Simulation summary

Ge2Au2Te5 (P-3m1), at the lattice parameters of Ge2Sc2Te5 by HSEsol → calculated electronic band gap 0.00 eV
TiMo3Co8 (P-4m2) by DFT (PBEsol) → magnetization M 0.33 Bohr magnetons per atom
YSc4N5 (I4/m) by r²SCAN+D3(BJ)-ATM → ΔEf -2.17 eV/atom
Fe2PtNi (P2/m), +0.75% biaxial strain in the (001) plane by RPBE → magnetization M 1.66 Bohr magnetons per atom
HfZrS4 (P-3m1) by DFT (LDA) → min. optical phonon freq. at Γ (imag. as negative) 29.34 1/cm
ScAl3O6 (R3) by MACE-MPA-0+D3(BJ) (machine-learned potential) (remark: without LO-TO splitting) → highest optical phonon frequency at Γ 726 1/cm
orthorhombic LaScO3 (Pnma), +1% biaxial strain in the (001) plane by DFT (PBEsol) → calculated minimum direct band gap 3.966 eV; vs expt.: unstrained LaScO3 (Pnma): band gap = 6.0 eV (onset of optical conductivity)
HfTi2N3 (I4/mmm), (100) biaxial strain, ε = +1.2% by DFT (PBE) → volume per atom 10.6 A^3/atom
Cd2SeTe (R3m), (0001) biaxial strain, ε = -1.2% by HSEsol → calculated electronic band gap 0.83 eV
NdMn2Si2 (I4/mmm), -1% [001] uniaxial strain by PET-OMat-S (machine-learned potential) → volume per atom 16.4 A^3/atom; vs expt.: unstrained NdMn2Si2 (I4/mmm): volume = 16.73 Å³/atom (diffraction)
NbMoCo6 (P-6m2), -2.25% uniaxial strain along [0001] by DFT (PBE) → strain averaged over the two transverse directions 0.556 %
GeSi3 (P3m1) by DFT (PBEsol) (remark: without LO-TO splitting) → highest optical phonon frequency at Γ 489 1/cm; vs expt.: Si0.75Ge0.25 (diamond-type random alloy, Fd-3m): highest zone-centre phonon = 502 cm⁻¹ (film, 300 K, Raman scattering)